First-principles data

Mg2BVO6 (space group R3) | rev-vdW-DF2 (remark: doubtful: it includes the strain energy of another functional's geometry) | formation energy: -2.68 eV per atom
NbMo (space group R-3m) | GGA-PBE | formation energy: 0.26 eV per atom
Pd2InSb (space group Pmma) | DFT-LDA | formation energy: -0.43 eV per atom
Hg3SeTe2 (space group Imm2) | r²SCAN | formation energy: -0.20 eV per atom
MgLu2O4 (space group I4/mmm) | SevenNet-0 (machine-learned potential) | formation energy: -3.09 eV per atom
LiBiO3 (space group R-3) | GGA-PBEsol | formation energy: -1.24 eV per atom
CuCrSiO4 (space group Pnma) | PBE+U | formation energy: -2.20 eV per atom
InScO3 (space group C2/m) | SevenNet-l3i5 (machine-learned potential) | formation energy: -2.48 eV per atom
HfNbN2 (space group P4/mmm) | PET-OMAD-S (machine-learned potential) | formation energy: -1.56 eV per atom
MgCdSeTe (space group Pmm2) | GGA-PBEsol | formation energy: -0.73 eV per atom
Gd3InC (space group Pm-3m) | GGA-PBE | formation energy: -0.49 eV per atom
CuSnO2 (space group P4mm) | MACE-MPA-0 (machine-learned potential) (remark: doubtful: it includes the strain energy of another functional's geometry) | formation energy: -0.95 eV per atom
Cu2GeSe3 (space group Cm) | SCAN (remark: doubtful: it includes the strain energy of another functional's geometry) | formation energy: -0.20 eV per atom; vs experimental value: Cu2GeSe3 (Cc): formation enthalpy -173.9 kJ/mol (powder, 298 K, EMF with a solid Cu+ electrolyte)
InAsAl2P4 (space group P3m1) | PET-MAD-S 1.6 (machine-learned potential) | formation energy: -0.30 eV per atom
Cu2GaAlO4 (space group P-3m1) | GGA-PBE | formation energy: -1.66 eV per atom
PbSnAs2 (space group R3m) | DFT-LDA (remark: doubtful: it includes the strain energy of another functional's geometry) | formation energy: 0.11 eV per atom